Calculated properties

DFT (PBEsol) predicts that orthorhombic Ge2HfO8Si (space group No. 47) has an electron effective mass of 0.34 electron masses.
DFT (PBEsol) predicts that monoclinic GeO12Si4Sn (space group No. 5) has an electron effective mass of 0.74 electron masses.
DFT (PBE) gives cubic O4SiTi (space group No. 216) an electron effective mass of 3.67 electron masses.
rev-vdW-DF2 gives monoclinic HfSSe (space group No. 12) ([010]–[100] shear strain: +2.4%) (remark: doubtful) an electron effective mass of 0.44 electron masses.
DFT (PBE) gives orthorhombic NbO6Pb2Sc (space group No. 25) (-4.5% biaxial (010) strain at constant perpendicular cell length) (remark: doubtful) an electron effective mass of 1.00 electron masses.
optB88-vdW gives alpha-Ga2O3 (space group R-3c) (+1.5% biaxial strain in the (0001) plane) an electron effective mass of 0.21 electron masses. Experimentally, Ga2O3 (alpha (corundum, rhombohedral), R-3c) has an electron mass of 0.297 m_e (film, in the basal plane, infrared ellipsometry).
DFT (PBEsol) gives T2-Al2C2Mg (-1.2% isotropic strain within the (0001) plane) an electron effective mass of 0.35 electron masses.
DFT (PBEsol) predicts that orthorhombic Ba3O8SrZr2 (space group No. 38) (-1.5% uniaxial deformation along [001]) (remark: doubtful) has an electron effective mass of 0.52 electron masses.
DFT (r2SCAN) predicts that cubic Al4AsSb3 (space group No. 215) has an electron effective mass of 0.18 electron masses.
rSCAN predicts that rhombohedral C5Si3Ti2 (space group No. 160) (-2.4% isotropic strain within the (0001) plane) (remark: doubtful) has an electron effective mass of 0.75 electron masses.
rev-vdW-DF2 gives monoclinic AsClF4Sn4 (space group No. 8) (at p = 1.5 GPa) (remark: doubtful: the gap is so narrow that the bands may be inverted) an electron effective mass of 0.50 electron masses.
DFT (PBEsol) predicts that cubic O6PbSbTa (space group No. 216) has an electron effective mass of 0.36 electron masses.
DFT (PBE) gives Mg2Zn5S6Se (space group R3m) an electron effective mass of 0.18 electron masses.
DFT (PBEsol) predicts that vacancy-ordered double perovskite Rb2SnBr6 (space group Fm-3m) (-2.25% biaxial strain in the (001) plane) has an electron effective mass of 0.28 electron masses.
DFT (PBEsol) predicts that rhombohedral Br3CsGe ([0001]–[11-20] shear strain: +2.25%) (remark: doubtful: the result may have an error that comes from the set-up or the analysis) has an electron effective mass of 0.13 electron masses.
rev-vdW-DF2 gives Sn4SOSeTe (space group Pm) (remark: doubtful: the gap is so narrow that the bands may be inverted) an electron effective mass of 0.26 electron masses.
LAK predicts that cubic O2Ti (space group No. 227) (-2.4% isotropic strain within the (001) plane) has an electron effective mass of 1.04 electron masses. In experiments on unstrained O2Ti (anatase, I41/amd), the electron mass is 1 m_e (smallest effective mass, slightly oxygen-deficient).
DFT-LDA predicts that zinc-blende GaAs (space group F-43m) (+3% shear strain between [110] and [001]) has an electron effective mass of 0.02 electron masses. As measured, unstrained GaAs (cubic, F-43m) has an electron mass of 0.067 m_e (300 K).
PBE+D4 gives orthorhombic AlGaMgO4 (space group No. 74) (-2.4% [100] uniaxial strain, lateral dimensions fixed) an electron effective mass of 0.33 electron masses.
DFT (PBEsol) predicts that In2GaAl2P5 (space group Cm) (+0.75% biaxial strain in the (100) plane) (remark: doubtful) has an electron effective mass of 0.40 electron masses.
PBE+D3(BJ) predicts that trigonal Al2Ga6Se7Te (space group No. 156) has an electron effective mass of 0.37 electron masses.
DFT-LDA gives Ge3Si3N8 (space group Pm) (+4.5% shear strain between [100] and [010]) an electron effective mass of 0.38 electron masses.
DFT (PBEsol) predicts that rhombohedral HfLiMoNaO6 (space group No. 146) (remark: doubtful) has an electron effective mass of 1.07 electron masses.
DFT (r2SCAN) gives trigonal C2SiTi (space group No. 156) (remark: doubtful) an electron effective mass of 0.92 electron masses.